{"compound": "Br4Cs2Ge", "space_group": "I4/mmm", "method": "PET-MAD-S 1.6 (machine-learned potential)", "bulk modulus [GPa]": 16}
{"compound": "In2Ga2AsSb3", "space_group": "R-3m", "method": "SevenNet-0 (machine-learned potential)", "bulk modulus [GPa]": 50}
{"compound": "TiIr2", "space_group": "Fd-3m", "method": "PET-MAD-S 1.6 (machine-learned potential)", "bulk modulus [GPa]": 260}
{"compound": "Ta2WMo5", "space_group": "I4/mmm", "method": "DFT (r2SCAN)", "bulk modulus [GPa]": 263}
{"compound": "CdZrN2", "space_group": "I41/amd", "method": "DFT (r2SCAN)", "remark": "doubtful: two programs disagree under PBEsol", "bulk modulus [GPa]": 183}
{"compound": "Ag2AlCuSc4", "space_group": "R-3m", "method": "hybrid DFT (HSE06)", "bulk modulus [GPa]": 85}
{"compound": "cubic CdTe", "method": "Stillinger-Weber (force field)", "bulk modulus [GPa]": 43, "experiment": "bulk modulus = 42 GPa (zincblende, powder, high-pressure XRD)"}
{"compound": "Cd3STe4Zn2", "space_group": "R3m", "method": "PET-OMAD-S (machine-learned potential)", "bulk modulus [GPa]": 45}
{"compound": "Co3Pd2", "space_group": "P4/mmm", "system": "with the lattice vectors of Co3Ni2", "method": "MACE-MPA-0 (machine-learned potential)", "bulk modulus [GPa]": 462}
{"compound": "MgMnSi", "space_group": "P4/nmm", "method": "DFT (PBEsol)", "bulk modulus [GPa]": 102}
{"compound": "Co2MgSi", "space_group": "Fm-3m", "method": "hybrid DFT (HSE06)", "bulk modulus [GPa]": 191}
{"compound": "Ba3SrPd2O6", "space_group": "C2", "method": "MACE-MPA-0 (machine-learned potential)", "bulk modulus [GPa]": 78}